We ran PET-OMat-S (machine-learned potential) on monoclinic ordered YScSe₁.₅S₀.₅ in Pm (-1% (001) biaxial strain) and found that its volume is 21 Å³ per atom. We ran HSEsol on monoclinic YGe in P2₁/m and found that its volume is 22 Å³ per atom. As measured, unstrained VSi2 (P6422) has a volume of 12.82 Å³/atom (diffraction). When VSi2 in Fddd (-1.5% biaxial strain in the (100) plane) is calculated with r2SCAN meta-GGA, the volume is 12 Å³ per atom. We ran r2SCAN meta-GGA on rhombohedral ordered Al₀.₄In₀.₄Ga₀.₂N in R3̄m and found that its volume is 10 Å³ per atom. We ran TM on tetragonal Hf₄PtPd in P4/mmm (+2.4% uniaxial deformation along [001]) and found that its volume is 19 Å³ per atom. When tetragonal AgRu₇ in P4/mmm is calculated with SevenNet-0 (machine-learned potential), the volume is 15 Å³ per atom. When cubic Ba₂IrZnO₆ in Fm3̄m (+1% (001) biaxial strain) is calculated with r2SCAN meta-GGA (remark: not the ground state), the volume is 13 Å³ per atom. We ran vdW-DF3-opt2 on rhombohedral HfSnPtSe₆ in R3 (-2.4% (0001) biaxial strain) and found that its volume is 24 Å³ per atom. When orthorhombic La₂OS₂ in Ibam is calculated with DFT-LDA, the volume is 21 Å³ per atom. We ran r2SCAN meta-GGA on orthorhombic Al₂B₃N₅ in Imm2 and found that its volume is 8 Å³ per atom. When Hf₂AlN MAX phase in P6₃/mmc is calculated with r2SCAN-L, the volume is 16 Å³ per atom. When L12 TiAl₃ in Pm3̄m is calculated with HSE06 hybrid DFT, the volume is 15 Å³ per atom.